DFT results

DFT (r2SCAN) predicts that tetragonal Cu$_{2}$HgI$_{4}$ [P$\bar{4}$2m, tetragonal] has a cell length a of 6.100 Å and a lattice parameter c of 6.326 Å. In the lab, it shows a = 6.08, c = 6.135 Å (diffraction).
HSEsol predicts that a two-dimensional crystal of rhombohedral CaZnAsCl [R$\bar{3}$m, rhombohedral] (1-layer slab) has an average electron effective mass of 0.11 mₑ.
BEEF-vdW predicts that cubic Ag$_{3}$AsO$_{4}$ [P$\bar{4}$3n, cubic] has an average DOS within approximately ±0.4 eV of the Fermi level of 0.286 states/eV per atom.
mBJ predicts that tetragonal CdHgGeSe$_{4}$ [I$\bar{4}$, tetragonal] has a calculated widest band gap in the vicinity of the Fermi level of 1.625 eV and a calculated electronic gap between occupied and empty levels of 1.625 eV.
HSE12s gives hexagonal VIr$_{3}$ [P6$_{3}$/mmc, hexagonal] an average DOS within approximately ±0.2 eV of the Fermi level of 0.288 states/eV per atom.
MACE-MPA-0 (machine-learned potential) predicts that the (010) surface plane of monoclinic CsLiCd$_{3}$O$_{4}$ [Cm, monoclinic] (film 3.7 angstroms in thickness) has a surface formation energy of 0.38 J m⁻².
r2SCAN+D3(BJ) predicts that orthorhombic V$_{5}$InBC [Imm2, orthorhombic] has a volume per atom of 12.2 Å³ per atom.
rVV10 predicts that a two-dimensional crystal of monoclinic Nb$_{2}$WS$_{6}$ [C2/m, monoclinic] (2 layers thick) has a cleaving energy of 0.49 J m⁻².